DFT results

crystal, space group, system, method, remark, result, lab value
TaHfB4, "Pmmm, orthorhombic", -, GGA-PBEsol, -, lowest Γ-point phonon frequency excluding acoustic modes (imaginary reported as negative) 154.2 cm^-1; e-ph coupling constant 0.417; electron mean free path λ (300 K) 13.15 nm, -
Mg2Al2Se5, P-3m1, -, r2SCAN+D3(BJ), -, lattice constant a 3.859 Å; lattice parameter c 15.99 Å; mass per unit volume 4.004 g/cm3; mean NN distance 2.451 Å, a = 3.88 Å
KAgZnS2, P2/c, -, GGA-PBEsol, doubtful: it relaxed to a cell whose proportions differ from the given one's by over 8%, mean atomic volume 23.5 Å³/atom, -
Al6N5P, "P31m, trigonal", +2.4% biaxial strain parallel to (0001), PET-OMAD-S (machine-learned potential), -, mean atomic volume 12.2 Å³/atom, -
TiSnSSe3, P3m1, at 1.5 GPa, rVV10, -, mean atomic volume 23.3 Å³/atom, -
Si3GeSn2, I-4m2, -, GFN1-xTB (tight binding), without LO-TO splitting, highest optical phonon frequency at Γ 370 cm^-1, -
1T-tantalum disulfide, "P-3m1, trigonal", -, optB88-vdW, -, mean atomic volume 19.7 Å³/atom, TaS2 (Fmm2): volume = 35.06 Å³/atom (diffraction)
MgRh2Al, P4/mmm, -, BEEF-vdW, -, mean atomic volume 14.3 Å³/atom, -